Simulation summary

With r2SCAN meta-GGA, we obtain for GeO5W (No. 82) a volumetric mass density of 6.64 g cm⁻³, an energy above the lowest-energy combination of other phases of 132 meV atom⁻¹ and a crystal binding energy relative to isolated atoms of 5.69 eV atom⁻¹. With r²SCAN+D4, we obtain for GeSiTe3 (No. 162) a calculated band gap of 0.00 eV. Calculations on the (001) surface of Na2LiTaNb2O6 (Cmcm) with r2SCAN meta-GGA yield a γ_surf of 1.09 J/m2. When CaN2Ta (R-3m) is measured, the formation enthalpy is -643.7 kJ/mol, or -1.668 eV/atom (powder, high-temperature oxide melt drop solution calorimetry). With r2SCAN meta-GGA, we obtain for CaN2Ta (No. 166) a heat of formation of -1.42 eV atom⁻¹. With strained cells' levels (r²SCAN, without spin-orbit coupling), we obtain for MgTe8 (C2) (temperature: 600, bands: hse06, carriers: holes, doping: 19) a hole deformation potential of 2.1 eV. With r2SCAN meta-GGA, we obtain for GaInO4Sr (No. 62) an electronic dielectric constant used for the polaron calculation of 4.15, a zero-frequency permittivity ε(0) used in polaron modelling of 14.2 and a saturation velocity (textbook estimate) of 1.68 10⁵ m/s. With r²SCANh, we obtain for NdO6TaTi (No. 33) (remark: 4f levels left out) a calculated band gap of 4.47 eV. With r2SCAN meta-GGA, we obtain for Al2Be3Ce3O12 (No. 230) a compression modulus of 196 GPa. With r²SCANh, we obtain for Al2GeTe (No. 122) (remark: without LO-TO splitting) a highest optical phonon frequency at Γ of 392 cm⁻¹. With DFT (PBEsol), we obtain for PdTe2 (palladium ditelluride) (No. 62) a magnetization M of 0.00 μB per atom. Calculations on Bi2K4O (No. 139) with r²SCAN, for the best-conducting or the mean polarisation yield a lowest plasmon energy ħω_p (highest-conductivity or averaged polarization) of 3.68 eV. With Boltzmann equation in PET-MAD, on a structure that the potential relaxed and DFT didn't, we obtain for Ga4P4SZn (No. 160) (temperature: 300, grain: 20) an orientationally averaged κph at T = 300 K from the BTE with MLIP force constants of 32.90 W m⁻¹ K⁻¹, a BTE-calculated κ_latt in the direction of easiest heat flow at 300 K (ML interatomic potential) of 34.30 W m⁻¹ K⁻¹, a lattice contribution to the thermal conductivity at 300 K, minimized over direction (Boltzmann equation, ML interatomic potential) of 30.11 W m⁻¹ K⁻¹, a max-to-min anisotropy ratio of the phonon thermal conductivity at 300 K from BTE calculations with a machine-learned force field of 1.14, a mean lattice contribution to the thermal conductivity at 300 K with all elements monoisotopic (Boltzmann equation, machine-learnt potential) of 34.45 W m⁻¹ K⁻¹ and a mode-averaged relative phonon linewidth ⟨Γ/ω⟩ (MLFF + BTE, 300 K) of 0.82 %. With r2SCAN meta-GGA, we obtain for CuO8Ta3 (No. 189) a heat of formation of -2.68 eV atom⁻¹. With HSE06 hybrid DFT, we obtain for Hf2N2O (No. 165) a calculated band gap of 3.62 eV. With HSE06 hybrid DFT, we obtain for KNaSn2Sb2 (P3m1) a calculated band gap of 0.46 eV. Calculations on CdCuS4SiTl (No. 144) (temperature: 300) with Boltzmann equation in PET-MAD, on a structure that the potential relaxed and DFT didn't yield a fractional contribution of the wave-like channel to κph at T = 300 K from the BTE using a machine-learning potential (MLP) of 24.90 %, a four-phonon scattering fraction for heat-carrying phonons at 300 K (BTE, MLIP) of 12.1 %, a MLIP-BTE mean free path Λ50 at 50% thermal conductivity accumulation at 300 K of 37.8 nm, a κph(300 K) along a from Boltzmann transport with a machine-learned force field of 0.65 W m⁻¹ K⁻¹, a κ_lat along the b axis at 300 K from the phonon Boltzmann equation with a machine-learned potential of 0.65 W m⁻¹ K⁻¹ and a c-axis lattice thermal conductivity at 300 K from the Boltzmann transport equation with a machine-learned potential of 0.75 W m⁻¹ K⁻¹. With r2SCAN meta-GGA, we obtain for C2NTa3 (No. 194) a volumetric mass density of 14.62 g cm⁻³, a crystal binding energy relative to isolated atoms of 8.21 eV atom⁻¹ and a DOS at the Fermi level of 0.143 per eV per atom. Calculations on Mg6MnS8 (No. 225) with r2SCAN meta-GGA yield a maximum local magnetic moment of 3.12 μ_B, a magnetization of 0.00 T and a lowest energy among non-FM spin configurations, referenced to FM of -6 meV per magnetic atom. Calculations on the (11-23) surface of SSi2 (No. 194) with r²SCAN+rVV10 (remark: perhaps lowered by a distortion) yield a γ_surf of 0.49 J/m2. With phonons alone in r²SCAN, at 300 K, we obtain for Mg2NiZnGe2 (P-4m2) (spin-orbit: if heavy) a ρph(300 K) from r2SCAN with any SOC correction of 12.88 μΩ·cm and an electron mean free path λ at 300 K (r2SCAN, with any SOC correction) of 11.4 nm. Calculations on IrRu6W (No. 187) with r2SCAN meta-GGA yield a compression modulus of 343 GPa. With r²SCAN's bands fitted to HSE06's (with spin-orbit coupling), we obtain for Cd2SnGeP4 (I-4) an Eg used (HSE06+SOC) of 1.44 eV. Experimentally, CaO2 (I4/mmm) has a density of 3.23 g/cm³. Calculations on CaO2 (calcium peroxide) (No. 71) with r2SCAN meta-GGA yield a volumetric mass density of 3.15 g cm⁻³, an energy above the lowest-energy combination of other phases of 21 meV atom⁻¹ and a crystal binding energy relative to isolated atoms of 4.71 eV atom⁻¹. With r2SCAN meta-GGA, we obtain for SrNdGaGeO6 (P-1) a compression modulus of 191 GPa. Calculations on GaSb9Sr11 (No. 45) with r²SCAN+rVV10 yield a compression modulus of 35 GPa. Calculations on LiBeP (F-43m) (bands: hse06, direction: fastest, kelvin: 300, field: 100, length: 50, screening: 0.054, deformation: 0.71) with ensemble Monte Carlo (on r²SCAN's valleys corrected by HSE06, with an input set by hand) (remark: with an input chosen by hand) yield an electron vd,max of 2.09 10⁷ cm/s, a field required for 90% of maximum electron velocity of 110 kV/cm, an electric field at peak electron drift velocity of 170 kV/cm, a relative decrease in electron velocity between the peak-velocity field and twice that field of 22 %, an electron drift velocity under an applied field of 100 kV/cm of 1.80 10⁷ cm/s and an average electron energy at 100 kV/cm of 0.120 eV. Calculations on the (221) surface of Os2ScTi (No. 225) with DFT (PBEsol) yield a γ_surf of 2.87 J/m2. With Boltzmann equation in the hybrid HSE06, with P's mass set to 74.9, we obtain for GaP (gallium phosphide) (temperature: 300, mass of: P, mass: 74.9) a HSE06 Boltzmann-transport mean phonon thermal conductivity at 300 K with mass substitution on one element of 58.04 W m⁻¹ K⁻¹, a lattice thermal conductivity along the most conductive direction at 300 K from the Boltzmann transport equation (HSE06, atomic mass of one element changed) of 58.04 W m⁻¹ K⁻¹, a lattice thermal conductivity along the least conductive direction at 300 K (BTE, HSE06, atomic mass of one element changed) of 58.04 W m⁻¹ K⁻¹, a phonon thermal conductivity anisotropy (highest/lowest direction) at 300 K from the Boltzmann equation in HSE06, with mass substitution on one element of 1.00, a mean lattice thermal conductivity κl at 300 K from HSE06 Boltzmann transport, with all elements monoisotopic and one assigned a different mass of 60.13 W m⁻¹ K⁻¹ and an average phonon linewidth-to-frequency ratio at 300 K from the HSE06 Boltzmann transport equation with the mass of one element altered of 0.32 %. Calculations on Th3P4 (thorium(IV) phosphide) (No. 220) (temperature: 300) with Boltzmann equation in r²SCAN yield a κl,avg (300 K, phonon BTE, r2SCAN) of 4.41 W m⁻¹ K⁻¹, a r2SCAN BTE phonon thermal conductivity κph in the direction of poorest heat conduction at 300 K of 4.41 W m⁻¹ K⁻¹, a ratio of κL in the most conductive direction to that in the least conductive at 300 K (Boltzmann transport, r²SCAN) of 1.00, a ⟨Γ/ω⟩ (phonon BTE, r2SCAN, 300 K) of 1.11 % and a proportion of κL due to wave-like phonon tunnelling at 300 K (Boltzmann equation, r2SCAN) of 3.96 %. Calculations on infinite-layer LaNiO2 with r2SCAN meta-GGA yield a magnetization M of 0.00 μB per atom. Calculations on the (101) surface of Ca3O8Ta2 (No. 88) with r2SCAN meta-GGA yield a γ_surf of 0.96 J/m2. Calculations on the (010) surface of AlCsSSe (No. 9) with r2SCAN meta-GGA yield a γ_surf of 0.10 J/m2.